Simulation summary

hexagonal elpasolite CrNaCs2F6; r²SCAN+U; average volume per atom: 17.0 Å³ per atom [observed: volume = 16.88 Å³/atom (diffraction)]
CdLuRbTe3 (Cmcm, no. 63), (010) surface; r²SCAN+rVV10; γ_surf: 0.30 J m-2
ZrSc (P-6m2, no. 187); r2SCAN meta-GGA; theoretical band gap E_g: 0.00 eV
Sn2Te3 (R-3m, no. 166); optB86b-vdW; density: 6.53 g/cc; formation energy with respect to competing phases: 30 meV atom⁻¹; Fermi-level density of states: 0.49 per eV per atom
V5Ba5O14 (P-3m1, no. 164); r2SCAN meta-GGA; highest magnetic moment on any atom: 1.66 Bohr magnetons; volume magnetization μ_0M: 0.03 T; energy gain of the FM state over the most stable alternative spin configuration: -4 meV per magnetic atom
LiNiMnO4 (Imma); r2SCAN meta-GGA; ΔH_f: -1.81 eV/atom
RuB (P-6m2); r2SCAN meta-GGA; phonon-limited resistivity along the most conductive direction at 300 K: 4.98 micro-ohm cm
GaPtSm (Pnma, no. 62); anisotropic Eliashberg theory in PBEsol; critical temperature within the anisotropic Migdal–Eliashberg formalism: 0.8 K